formula  space group  system  functional  remark  calculated direct band gap [eV]  lab value
cubic PbAsO₃  Fm3̄m, cubic  -  DFT-HSE06  -  2.102  -
WMoS₂Te₂  -  nanosheet  DFT-PBEsol  -  1.410  -
4H-SiC  -  +0.8% uniaxial strain along [1-100]  DFT-PBEsol  -  3.212  unstrained SiC (3C, F-43m): smallest direct gap 5.8 eV (X5v-X1c critical point transition, assigned with band calculation, reflectivity)
Hf2ZrS3Se3  -  sheet, +2% uniaxial strain along a shortest lattice vector, other dimensions held  HSE06@PBE  -  1.907  -
trigonal Al₂PAs  P3m1, trigonal  -2% uniaxial strain along [0001]  GLLB-SC  -  3.183  -
cubic Ca₂RuH₆  Fm3̄m, cubic  -  GW (G₀W₀@PBE)  -  3.862  -
wurtzite GaAs  P6₃mc, hexagonal  -  PBE+D3(BJ)  -  0.398  GaAs (zincblende, F-43m): band gap 1.5 eV
PbO  -  nanosheet, +0.75% biaxial strain in its plane  DFT-PBEsol  -  2.530  -
hexagonal BN  -  +1.5% biaxial strain in the (0001) plane  HSE06@PBE  -  4.729  BN (hexagonal (layered), P63/mmc): smallest direct gap 6.42 eV (film, 300 K, photocurrent excitation spectroscopy)
rhombohedral Li₄NCl  R3̄m, rhombohedral  -3% biaxial strain in the (0001) plane  GW (G₀W₀@PBE)  -  3.348  -
OsSbS  P21/c  -  DFT-PBE  -  1.329  band gap 1.2 eV (powder, 300 K, handbook value)
GaAlN2  R-3m  -  HSE06@PBE  -  4.170  -
trigonal MgZn₄O₅  P3m1, trigonal  P3m1 order with 20% unlike pairs  HSE06@PBE  -  2.765  Zn0.8Mg0.2O (alloy, Fm-3m): smallest direct gap 4.73 eV (film, abstract says band gap)
Sn2BiTaO6  Fm-3m  -  HSE06@PBE  -  1.754  -
monoclinic Sn₄SSeTe₂  Pm, monoclinic  +0.8% biaxial strain in the (001) plane  DFT-HSE06  -  1.276  -
Sr2Ca2As2O  Imm2  on the lattice of Sr2Ca2Sb2O  HSE06@PBE  -  1.850  -
monoclinic InScO₃  Cm, monoclinic  -  GW (G₀W₀@PBE)  -  4.252  -
rhombohedral NaNbO₃  R3m, rhombohedral  +2.4% biaxial strain in the (0001) plane  GW (G₀W₀@PBEsol)  -  5.042  unstrained NaNbO3 (Pbcm): smallest direct gap 4.45 eV (295 K, spectroscopic ellipsometry)
trigonal HfZrSnS₆  P3m1, trigonal  +0.75% biaxial strain in the (0001) plane  HSE06@PBE  -  2.601  -
orthorhombic Ca₃ZnF₈  Cmmm, orthorhombic  -2.4% biaxial strain in the (100) plane  DFT-PBE  -  5.676  -
InGaSe₂  -  nanosheet, +0.75% biaxial strain in its plane  LAK  -  1.801  -
GeBiInSe₄  -  nanosheet  HSEsol  -  0.910  -
AlAs  -  +4.5% uniaxial strain along [001]  HSE06@PBE  -  2.244  unstrained AlAs (zinc blende, F-43m): smallest direct gap 2.9 eV (photoresponse of surface barrier contact)
rhombohedral NaBiZr₂O₆  R3, rhombohedral  +2% biaxial strain in the (10-10) plane  HSE06@PBE  -  4.748  -
orthorhombic Pb₂BiTaO₆  Amm2, orthorhombic  -  HSE06@PBE  -  2.803  -
tetragonal Pb₃Tl₂O₅F₂  I4/mmm, tetragonal  -  DFT-HSE06  -  2.342  -
SrCaHf2O6  P4/mmm  -  DFT-PBE  doubtful  4.045  -
hexagonal MoSeTe  P6₃mc, hexagonal  at 2 GPa  GW (G₀W₀@LDA)  doubtful  1.415  -
CuPt-ordered In₂PAs  -  -  DFT-r2SCAN  -  0.561  -
hexagonal PbSi₄C₇  P6̄, hexagonal  +1.5% uniaxial strain along [1-100], other dimensions held  DFT (LDA)  doubtful: the gap is so narrow that the bands may be crossed or inverted  0.104  -
trigonal BaSb₂O₆  P3̄1m, trigonal  -  HSE06@PBE  -  4.814  -
rhombohedral RbAsF₆  R3̄, rhombohedral  on the lattice of KAsF6  GW (G₀W₀@PBE)  -  9.810  -